Computed values

- Mg2Ti4N3(0001) surface (space group R-3m): r2SCAN surface formation energy 0.9 J m-2
- FeSi-type RuSi: r2SCAN+rVV10 shear modulus 117 GPa, elastic modulus (E) 300 GPa
- FeIrAl2 (space group I4/mmm): r2SCAN volume 13 Å³ per atom
- Cu3NbO4 (space group I-42m), (110) surface: r2SCAN ionization potential 5.5 eV
- TcSi23O44(BO3) (space group P1): HSE06 computed band gap E_g 2.9 eV
- K2TaNbTe4 (space group P-6m2): the study of doping limits (r2SCAN+rVV10, against HSE06's band edges) p-type Fermi level limit above E_v -1.43 eV, n-type doping limit below the conduction band minimum 1.59 eV
- PbBe4TiO7 (space group P63mc): r2SCAN computed minimum direct band gap 3.17 eV
- Ni6Al2C (space group Fm-3m): r2SCAN volume 11 Å³ per atom
- Be3InBP4(211) surface (space group P-43m): r2SCAN (remark: perhaps lowered by a distortion) surface formation energy 0.4 J m-2
- RuIr2Zn9 (space group P63/mmc): r2SCAN bulk modulus B_0 158 GPa
- scheelite-type HfGeO4: r2SCAN bulk modulus B_0 238 GPa [lab value: bulk modulus 242 GPa (high-pressure angle-dispersive powder X-ray diffraction)]
- La6InHf10Se6S20 (space group C2/m): r2SCAN shear modulus 20 GPa, elastic modulus (E) 50 GPa
- Sc4Hf3O12 (space group R-3): HSE06 ΔH_f -3.7 eV per atom
- YBi2CuO4Br2(001) surface (space group I-4m2), slab: large: the study of adsorption in HSE06+D4 (starting from r2SCAN's structures) CO adsorption energy (HSE06+D4) -0.92 eV
- CoGa2N3(101) surface (space group P-4m2): r2SCAN surface formation energy 2.0 J m-2
- LiCrHfS4 (space group Imma): r2SCAN maximum local magnetic moment 2.78 μB, spontaneous magnetization 0.00 T, energy advantage of parallel spin alignment over the best alternative arrangement -9 meV per magnetic atom
- Nb5Ge4 (space group P1): r2SCAN ΔH_f -0.4 eV per atom
- Bi2Ge3Te6 (space group C2/m): r2SCAN+D4 volume 32 Å³ per atom [lab value: Bi2Ge3Te6 (R3m): volume 28.37 Å³/atom (diffraction)]
- Ca2Cd2As2Se (space group R-3m), neutral selenium vacancy, Se-rich limit: r2SCAN+rVV10 defect formation energy 5.1 eV
- Ta11O2 (space group P1): r2SCAN volume 16 Å³ per atom
- Mg9(CN2)7(OH)2F2 (space group P-3m1), start: r²SCAN: GW (G0W0@r2SCAN) computed band gap E_g 3.2 eV
- BiGeBO5 (space group P31): r2SCAN ΔH_f -1.9 eV per atom
- LaW4Mo2N9 (space group Amm2), temperature: 1600: PET-MAD, by classical dynamics mean α_L (300–1600 K) from uMLIP molecular dynamics 6.6 ppm/°C
- WO3 (space group I-42d): HSE06 volume 17 Å³ per atom [lab value: WO3 (P21/c): volume 13.24 Å³/atom (diffraction)]